Calculated properties

VPtS₄ [P2/m] by PBE+D3(BJ) -> D_calc 5.957 g/cm^3, mean NN distance 2.373 Å, lattice constant a 5.117 Å, unit-cell parameter b 3.407 Å, c-axis lattice parameter 5.984 Å, β angle of the conventional unit cell 90.07 °
CsCl-type CsBr by PBE0 -> computed lowest direct bandgap 6.544 eV [experiment: band gap 7.3 eV]